We ran rVV10 on TiSnTaSe6 (space group P3m1) and found that its lowest optical phonon at the zone centre (negative if imaginary) is 19.27 cm⁻¹.
We ran PET-OMat-S (machine-learned potential) on MgHg2ZnTe4 (space group P3m1) and found that its lowest optical phonon at the zone centre (negative if imaginary) is 19.86 cm⁻¹.
We ran DFT (r2SCAN) on Ac1 Cs2 La1 O1 S3 (space group Pm) and found that its lowest optical phonon at the zone centre (negative if imaginary) is 37.32 cm⁻¹, its mean electronic relative permittivity is 4.106 and its long-wavelength refractive index (mean over directions) is 2.026.
When ordered LaCoGe0.5Si0.5 (space group P4mm) is calculated with DFT (PBEsol), the lowest optical phonon at the zone centre (negative if imaginary) is 95.55 cm⁻¹.
When CuAl2-type Ta2Ni (space group I4/mcm) (-1% biaxial strain in the (100) plane) is calculated with EAM (force field), the lowest optical phonon at the zone centre (negative if imaginary) is 75.63 cm⁻¹.
We ran DFT (PBEsol) on K2NiF4-type Ba2SnO4 (+1.6% biaxial strain in the (001) plane, other dimensions held) and found that its lowest optical phonon at the zone centre (negative if imaginary) is 78.12 cm⁻¹, its mean electronic relative permittivity is 4.412, its long-wavelength refractive index (mean over directions) is 2.101 and its birefringence (extraordinary less ordinary index) is 0.030.
We ran DFT (r2SCAN) on Ca1 Li2 Se4 Si1 (space group I-4) and found that its lowest optical phonon at the zone centre (negative if imaginary) is 57.27 cm⁻¹.
We ran DFT (r2SCAN) on ordered Ba0.5Sr0.5Te (space group R3m) and found that its lowest optical phonon at the zone centre (negative if imaginary) is 73.21 cm⁻¹, its mean lattice thermal conductivity at 300 K is 3.458 W/(m K), its lattice thermal conductivity across the c axis at 300 K is 3.357 W/(m K), its lattice thermal conductivity along the c axis at 300 K is 3.660 W/(m K) and its mean lattice thermal conductivity at 300 K with a single isotope of each element is 3.528 W/(m K).
When Mo1 P2 V1 (space group Pmc2_1) is calculated with DFT (PBEsol), the lowest optical phonon at the zone centre (negative if imaginary) is 177.7 cm⁻¹, the electron-phonon coupling constant λ is 0.490 and the electrons' mean free path at 300 K is 3.275 nm.
When kotulskite (PdTe) (+1.2% biaxial strain in the (10-10) plane) is calculated with DFT (PBEsol), the lowest optical phonon at the zone centre (negative if imaginary) is 74.90 cm⁻¹, the electron-phonon coupling constant λ is 0.697 and the electrons' mean free path at 300 K is 4.973 nm. Experiment gives unstrained PdTe (P63/mmc) an electron–phonon coupling constant of 0.7 (polycrystal, by McMillan's formula, McMillan formula from Tc and a Debye temperature of 200 K).
When Ge5 Sn1 (space group P3m1) (at 3 GPa) is calculated with DFT (PBEsol), the lowest optical phonon at the zone centre (negative if imaginary) is 40.89 cm⁻¹.
We ran vdW-DF on RhPt (space group I41/amd) and found that its lowest optical phonon at the zone centre (negative if imaginary) is 104.5 cm⁻¹.
When Ca1 Ir1 O6 Rh1 (space group P312) (on the lattice of BaIrRhO6) is calculated with DFT (r2SCAN), the lowest optical phonon at the zone centre (negative if imaginary) is -414.4 cm⁻¹.
We ran DFT (r2SCAN) on 10H-SiC (space group P3m1) (+1% biaxial strain in the (10-10) plane, other dimensions held) and found that its lowest optical phonon at the zone centre (negative if imaginary) is 92.96 cm⁻¹, its mean electronic relative permittivity is 6.667 and its long-wavelength refractive index (mean over directions) is 2.582. In the lab, unstrained SiC (wurtzite, P63mc) shows a refractive index of 2.648 (at 589.5 nm). In the lab, unstrained SiC (α) shows an electronic permittivity of 6.7 (from n squared).
When SrRu2O6 (space group P-31m) (+1.6% biaxial strain in the (10-10) plane) is calculated with optB88-vdW, the lowest optical phonon at the zone centre (negative if imaginary) is 96.53 cm⁻¹.
We ran DFT (r2SCAN) on Be3 Hg2 S6 Zn1 (space group P3m1) and found that its lowest optical phonon at the zone centre (negative if imaginary) is 11.28 cm⁻¹.
We ran optPBE-vdW on orthorhombic SiS2 (+1.5% uniaxial strain along [100]) and found that its lowest optical phonon at the zone centre (negative if imaginary) is 74.38 cm⁻¹.
When Cd2 Cl2 F4 In1 Tl1 (space group I4mm) (at 1 GPa) is calculated with PET-OMat-S (machine-learned potential), the lowest optical phonon at the zone centre (negative if imaginary) is 45.09 cm⁻¹.
We ran DFT (PBEsol) on orthorhombic CsPbBr3 (space group Pnma) (+1.6% uniaxial strain along [010], other dimensions held) and found that its lowest optical phonon at the zone centre (negative if imaginary) is 18.12 cm⁻¹, its mean electronic relative permittivity is 4.036 and its long-wavelength refractive index (mean over directions) is 2.009.
When ordered InAs0.25Sb0.75 (space group Pmm2) (-1% biaxial strain in the (001) plane) is calculated with DFT (r2SCAN), the lowest optical phonon at the zone centre (negative if imaginary) is 38.87 cm⁻¹.
When LaCdZnAl2 (space group I-4m2) is calculated with hybrid DFT (HSE06), the lowest optical phonon at the zone centre (negative if imaginary) is 83.64 cm⁻¹.
When InGaAlSb3 (space group Imm2) is calculated with DFT (r2SCAN), the lowest optical phonon at the zone centre (negative if imaginary) is 46.85 cm⁻¹, the mean lattice thermal conductivity at 300 K is 16.46 W/(m K) and the mean lattice thermal conductivity at 300 K with a single isotope of each element is 16.64 W/(m K).
We ran DFT (PBEsol) on Bi1 In1 O2 Y6 (space group Fm-3m) (-0.5% uniaxial strain along [110]) and found that its lowest optical phonon at the zone centre (negative if imaginary) is 68.34 cm⁻¹.
When Au1 Co1 Pd1 Sn2 (space group P3m1) is calculated with DFT (PBEsol), the lowest optical phonon at the zone centre (negative if imaginary) is 77.21 cm⁻¹.
We ran hybrid DFT (HSE06) on Bi1 In2 Ni3 (space group P-6m2) and found that its lowest optical phonon at the zone centre (negative if imaginary) is 83.82 cm⁻¹.
When As1 In4 N3 (space group P3m1) (-3.6% uniaxial strain along [0001], other dimensions held) is calculated with PET-OMat-S (machine-learned potential), the lowest optical phonon at the zone centre (negative if imaginary) is 36.02 cm⁻¹.
When RbLiCl2 (space group P4/nmm) (+2.4% uniaxial strain along [001], other dimensions held) is calculated with DFT (r2SCAN), the lowest optical phonon at the zone centre (negative if imaginary) is 40.06 cm⁻¹, the mean electronic relative permittivity is 2.411, the long-wavelength refractive index (mean over directions) is 1.553 and the birefringence (extraordinary less ordinary index) is -0.019.
When Ge3Si (space group Pmma) is calculated with PET-MAD-S 1.6 (machine-learned potential), the lowest optical phonon at the zone centre (negative if imaginary) is 70.46 cm⁻¹.
When Cu1 S3 Sc1 Sn1 (space group P2_1/m) (on the lattice of YCuSnS3) is calculated with DFT (r2SCAN), the lowest optical phonon at the zone centre (negative if imaginary) is 53.97 cm⁻¹.
When Li1 O6 Ru1 Sb2 (space group R3) is calculated with DFT (PBEsol), the lowest optical phonon at the zone centre (negative if imaginary) is 118.6 cm⁻¹.
We ran DFT (LDA) on rock-salt CdS (space group Fm-3m) (-0.5% biaxial strain in the (110) plane) and found that its lowest optical phonon at the zone centre (negative if imaginary) is 144.1 cm⁻¹.
When C5 Nb1 Ti1 W3 (space group P3m1) is calculated with PET-OMat-S (machine-learned potential), the lowest optical phonon at the zone centre (negative if imaginary) is 74.38 cm⁻¹.